HfRuNi4 (F-43m); PET-OMat-S (machine-learned potential); lowest zone-center optical phonon frequency (negative if imaginary): 96.58 cm-1
Tl2Cu2ZrSe4 (C2/m); r2SCAN; enthalpy of formation: -0.8 eV/atom
CdMg4S2Se3 (I-4m2); r2SCAN-L; conduction-band effective mass: 0.24 m0
Lu3RhO (R-3c); MS1 (remark: doubtful: it includes the strain energy of another functional's geometry); enthalpy of formation: -1.5 eV/atom
Pt7Sb (Fm-3m); LDA (remark: doubtful: it includes the strain energy of another functional's geometry); enthalpy of formation: -0.1 eV/atom
Cd2BiPO6 (Cmc21); mBJ; computed Eg: 4.1 eV
Ta2Pd4Ag3 (C2/m); PBEsol; cell volume per atom: 16 Å^3/atom
Ag4Cu3Al (I4/mmm), +3.6% uniaxial strain along [001]; r2SCAN; mean density of states in a window of roughly ±0.2 eV centred on EF: 0.274 states/eV per atom; total energy per atom referenced to zero strain: 3.431 meV/atom; σ (uniaxial, tension positive): 1.980 GPa
CSe2 (Pbcn), under an applied pressure of 2 GPa; HSE06+D3; theoretical density: 3.625 g/cc; avg. NN distance rNN: 1.684 Å; shortest C–X distance (X any atom): 1.684 Å
Nb2MnFeIr2Al2 (P-4m2), -0.75% (001) biaxial strain; PBEsol; magnetic moment: 0.1 Bohr magnetons per atom
Ta3SnO8 (P2); PBEsol; cell volume per atom: 13 Å^3/atom
Y2PbC (P63/mmc), fixed Y2SnC cell; r2SCAN; elastic tensor component C33: 167.4 GPa; elastic tensor component C44: 51.13 GPa; Poisson's ratio (Voigt–Reuss–Hill average): 0.244; polycrystalline longitudinal elastic wave velocity vl: 4.669 km s⁻¹; transverse sound velocity vt of the polycrystalline aggregate: 2.718 km s⁻¹; elastic Debye temperature θD: 318.0 K
Ce2AgAuSi2 (P3m1), ε_[1-100] = -4.5%, uniaxial; PBEsol; unit-cell parameter a: 4.183 Å; lattice constant c: 8.105 Å; theoretical density: 8.459 g/cc; avg. NN distance rNN: 2.640 Å; shortest bond length from Au to its first coordination sphere: 2.429 Å; longest center-to-vertex distance in the Au coordination polyhedron: 2.465 Å
Pb5Sn2Te7 (Immm); SOGGA (remark: doubtful: it includes the strain energy of another functional's geometry); enthalpy of formation: -0.3 eV/atom
C6Cl4BrNO (P21); r2SCAN+D3(BJ); computed smallest valence-to-conduction band gap at the same k-point: 1.143 eV
Gd3S2F4 (I4/mmm), ε_[001] = -3%, uniaxial; PBEsol; average Poisson strain: 0.860 %
CuNiO2 (C2/m); PBEsol; mean density of states in a window of roughly ±0.4 eV centred on EF: 0.530 states/eV per atom; maximum site-projected spin moment: 0.665 μB
YGe3O6H3 (R3m), fixed ScGe3O6H3 cell; B3LYP; computed smallest valence-to-conduction band gap at the same k-point: 3.829 eV
Cs2CrClBr5 (I4mm); AM05; magnetic moment: 0.3 Bohr magnetons per atom
bcc Ta; PET-MAD-S 1.6 (machine-learned potential); cell volume per atom: 18 Å^3/atom; vs experimental value: volume = 18.01 Å³/atom (diffraction)
GeSiO4 (P-421m); r2SCAN; direction-averaged hole mass mh (harmonic mean): 1.287 m0
AlB2N2P (Imm2); r2SCAN; enthalpy of formation: -0.6 eV/atom
Cs2NiTeO6 (P-3m1); PET-OMAD-S (machine-learned potential); Hill-averaged shear modulus GH: 14.66 GPa; E_Hill: 38.30 GPa; elastic tensor component C11: 40.16 GPa; elastic tensor component C12: 18.36 GPa; elastic tensor component C13: 6.01 GPa; elastic tensor component C33: 211.1 GPa
LaMnGe (Pmmn), spins up-up-down-down; r2SCAN; magnetic moment: 0.0 Bohr magnetons per atom